{"formula": "HgGa4Sb4Te", "sg": "R3m", "xc": "DFT-HSE06", "min[E_CB2(k) − E_CB1(k)] for k near the CBM (HSE06, up to 5 eV) [eV]": 0.20}
{"formula": "aluminum antimonide (AlSb)", "xc": "r²SCAN with independent particles and HSE06's gap, at 589 nm", "Δn at 589 nm (for hν < direct Eg)": 0.000, "refractive index n at 589 nm (below the direct band gap)": 3.71}
{"formula": "Ba5Bi3O11", "sg": "Amm2", "xc": "r²SCAN+rVV10", "maximum local magnetic moment [Bohr magnetons]": 0.15, "μ0M [T]": 0.00, "absolute DOS spin polarization at EF [%]": 0.00, "energy gain of the FM state over the most stable alternative spin configuration [meV per magnetic atom]": -7}
{"formula": "NbPt5", "sg": "Cmmm", "xc": "linear response in r²SCAN", "EPC constant λ calculated with r2SCAN": 0.32}
{"formula": "Lu5In3", "sg": "P63/mcm", "case": "(10-11)-oriented surface", "xc": "DFT-r2SCAN", "E_surf [J/m2]": 1.2}
{"formula": "Cd2TeSe", "sg": "R3m", "xc": "Boltzmann equation in r²SCAN+rVV10", "fraction of the phonon thermal conductivity carried by interband tunneling at room temperature (r2SCAN BTE) [%]": 2.00, "r2SCAN Boltzmann-transport lattice thermal conductivity anisotropy (highest/lowest direction) at room temperature": 1.02, "r2SCAN BTE phonon thermal conductivity κph in the direction of poorest heat conduction at room temperature [W m⁻¹ K⁻¹]": 3.49, "average relative linewidth ⟨Γ/ω⟩ at room temperature from the r2SCAN phonon Boltzmann equation [%]": 3.20, "mean κ_lat at room temperature obtained by solving the phonon Boltzmann equation with r2SCAN force constants [W m⁻¹ K⁻¹]": 3.53}
{"formula": "Y4ZnS2", "sg": "Cmcm", "xc": "DFT-r2SCAN", "mass density [g/cm³]": 4.76, "energy relative to competing phases [meV atom⁻¹]": 1, "cohesive energy per atom [eV per atom]": 4.84, "electronic density of states at the Fermi level N(EF) [per eV per atom]": 0.74}
{"formula": "copper thiophosphate (Cu3PS4)", "sg": "Pmn21", "xc": "r²SCAN+D4", "mean atomic volume [A^3/atom]": 17, "lab value": "volume 17.52 Å³/atom (diffraction)"}
{"formula": "Nd5ZnSe4", "sg": "I4/m", "xc": "r²SCAN+rVV10", "formation energy per atom [eV per atom]": -1.8}
{"formula": "TiTeS", "sg": "P3m1", "xc": "r²SCAN+rVV10, from the Fermi surface", "average unscreened plasma frequency [eV]": 1.69}
{"formula": "BaAlGe", "sg": "P-6m2", "xc": "DFT-r2SCAN", "formation energy per atom [eV per atom]": -0.6}
{"formula": "NaTaN2", "sg": "R-3m", "xc": "r²SCAN+rVV10", "formation energy per atom [eV per atom]": -1.2}
{"formula": "Mo9NiSi6", "sg": "Cm", "xc": "r²SCAN+rVV10", "principal plasma energy ratio ħω_p,mid/ħω_p,max": 0.96, "flat-surface absorptance averaged over the solar spectrum [%]": 39, "visible light transmission (VLT) at 10 nm film thickness [%]": 19, "plasmonic quality factor −ε1/ε2 at 633 nm": 0.01, "R at 633 nm [%]": 58, "difference in reflectivity between polarization directions at a wavelength of 633 nm [points]": 4}
{"formula": "Rh2Sn", "sg": "Pnma", "xc": "r²SCAN, from the optical spectrum", "free-carrier plasma energy [eV]": 2.54}
{"formula": "TiNb4Mo3", "sg": "Pmmm", "xc": "DFT-r2SCAN", "300 K resistivity of 8-nm-wide square nanowires from r2SCAN, corrected for spin-orbit interaction where applicable [μΩ·cm]": 21.1, "τ_Drude (300 K, r2SCAN, SOC-corrected where applicable) [fs]": 7.2, "phonon-limited resistivity at 77 K from the Ziman formula (r2SCAN, including any spin-orbit correction) [μΩ·cm]": 2.64, "plasma frequency ωp (r²SCAN, with any spin-orbit correction) [eV]": 5.99, "temperature coefficient of the phonon-limited resistivity at room temperature (r2SCAN, with any spin-orbit correction) [% per K]": 0.368, "maximum-to-minimum directional resistivity ratio": 1.90}
{"formula": "rubidium difluorophosphate (RbPO2F2)", "sg": "Pnma", "xc": "DFT-PBEsol", "pressure coefficient of the highest zone-center phonon frequency [cm⁻¹ per GPa]": 6.05, "mode Grüneisen parameter γi for the highest zone-centre optical mode": 0.06, "pressure coefficient of the highest-frequency Raman mode [cm⁻¹ per GPa]": 6.05, "minimum Grüneisen parameter of zone-center modes above 50 cm⁻¹": -0.05, "bulk modulus under hydrostatic pressure [GPa]": 13, "frequency of the highest optical mode at q = 0 neglecting LO–TO splitting [cm⁻¹]": 1284}